With PET-OMat-S (machine-learned potential), we obtain for Ta2W3VC6 [Cm] a softest optical mode frequency at q = 0 (negative if unstable) of 124.0 1/cm.
With DFT-PBE, we obtain for O$_{3}$Sc$_{2}$ [R$\bar{3}$c] (external pressure of 2 GPa) (remark: doubtful) a direction-averaged hole mass m$_{h}$ (harmonic mean) of 1.397 mₑ.
In experiments on Co (cubic close-packed (fcc), nanocrystalline, Fm-3m), the ordered moment is 1.8 μB (film, 21.6 nm, for Co, 300 K, SQUID magnetometry). With DFT (r2SCAN), we obtain for Co [Fm$\bar{3}$m] (+1.5% strain applied along the [111] axis) a density of states within about 0.2 eV of the Fermi energy of 0.653 states/eV per atom, an average Fermi velocity of 5.469 10⁵ m/s, a spin polarization near the Fermi level of -59.43 % and a largest local magnetic moment (spin contribution) of 1.964 μB.
Calculations on FeNa$_{2}$O$_{4}$Sn [Pmn2$_{1}$] with DFT (r2SCAN) yield a largest local magnetic moment (spin contribution) of 3.660 μB.
With hybrid DFT (HSE06), we obtain for FeP$_{2}$S$_{6}$V [C2] (external pressure of 2 GPa) a magnetic moment per atom of 0.10 Bohr magnetons per atom.
With DFT (r2SCAN), we obtain for ordered W$_{0.5}$Mo$_{0.5}$O$_{3}$ [Fm$\bar{3}$m] (biaxially strained by +2.4% in the (001) plane) a cell volume per atom of 14.3 Å^3/atom.
With SCAN, we obtain for a 2D sheet of PtSe$_{2}$ (at the lattice parameters of PtS$_{2}$) an E$_{vac}$ − E$_{CBM}$ of 4.18 eV.
Calculations on O$_{4}$SiTi [Fmmm] with SevenNet-0 (machine-learned potential) (remark: without LO-TO splitting) yield a highest-frequency Γ mode without LO–TO splitting of 1117 1/cm.
With DFT-PBE, we obtain for ScBSe3 [I-4m2] (-1.5% biaxial strain in the (001) plane) a calculated VBM–CBM gap of 0.00 eV.
With DFT-PBE, we obtain for BaSrTa2O6 [P4/mmm] a cell volume per atom of 13.6 Å^3/atom.
With DFT (LDA), we obtain for Lu$_{2}$MgO$_{4}$ [I4/mmm] a softest optical mode frequency at q = 0 (negative if unstable) of -149.4 1/cm and an average ε$_{∞}$ of 4.479.
Calculations on MoRu3 [P-6m2] (-1.5% uniaxial strain along [11-20]) with DFT-PBE yield a cell volume per atom of 14.1 Å^3/atom.
Experimentally, CrSi2 (P6222) has a smallest direct gap of 0.67 eV (optical absorption). With GW (G0W0 from PBE), we obtain for C40 CrSi2 [P6222] a calculated E$_{g}$^dir of 0.700 eV.
Calculations on ordered Hf$_{0.25}$Zr$_{0.75}$S$_{2}$ [P$\bar{4}$3m] with DFT-PBEsol yield a softest optical mode frequency at q = 0 (negative if unstable) of 23.44 1/cm.
Calculations on HfO$_{9}$Sr$_{3}$Ti$_{2}$ [P$\bar{3}$m1] (biaxially strained by +3% in the (0001) plane) with DFT-PBEsol yield a cell volume per atom of 12.9 Å^3/atom.
With PBE+U, we obtain for F$_{4}$FeTl [C2/c] a cell parameter a of 13.72 Å, a b lattice parameter of 5.347 Å, a c-axis lattice parameter of 5.573 Å and an angle β between the conventional lattice vectors a and c of 108.1 degrees.
Calculations on AlO$_{4}$Ta [P2/c] with MS2 yield a calculated E$_{g}$^dir of 4.025 eV.
Measurements on AuCa2N (Cmcm) at ambient pressure find a volume of 19.89 Å³/atom (diffraction). With DFT-PBE, we obtain for AuCa$_{2}$N [Fm$\bar{3}$m] (external pressure of 5 GPa) a cell volume per atom of 18.3 Å^3/atom.
Calculations on ordered Hf$_{0.5}$Zr$_{0.5}$N [P$\bar{6}$m2] with PET-OMat-S (machine-learned potential) yield a bulk modulus B$_{0}$ of 230 GPa.
Experimentally, NaCl (Fm-3m) has a highest zone-centre phonon of 164 cm⁻¹ (film, far-infrared transmission). With PET-OMAD-S (machine-learned potential), we obtain for rock-salt NaCl [Fm-3m] (remark: without LO-TO splitting) a highest-frequency Γ mode without LO–TO splitting of 166 1/cm.
Calculations on Cd$_{6}$HgTe$_{7}$ [R3m] (-3% strain applied along the [0001] axis) with PET-OMat-S (machine-learned potential) yield a strain energy E$_{s}$ of 4.773 meV per atom and an axial stress under uniaxial loading (tensile positive) of -1.414 GPa.
With DFT (LDA), we obtain for α-Sr3P2O8 [R-3m] a softest optical mode frequency at q = 0 (negative if unstable) of 55.27 1/cm, an average ε$_{∞}$ of 3.238, a mean long-wavelength refractive index of 1.799 and a n$_{e}$ − n$_{o}$ of 0.011.
As measured, BaO3Ti (Amm2) has a highest zone-centre phonon of 532 cm⁻¹ (Raman scattering). Calculations on orthorhombic BaO$_{3}$Ti with DFT-PBEsol (remark: without LO-TO splitting) yield a highest-frequency Γ mode without LO–TO splitting of 520 1/cm.
Calculations on CdIn$_{2}$Se$_{4}$ [P$\bar{4}$2m] (-3.6% strain applied along the [100] axis) with DFT-PBEsol yield a cell volume per atom of 28.1 Å^3/atom.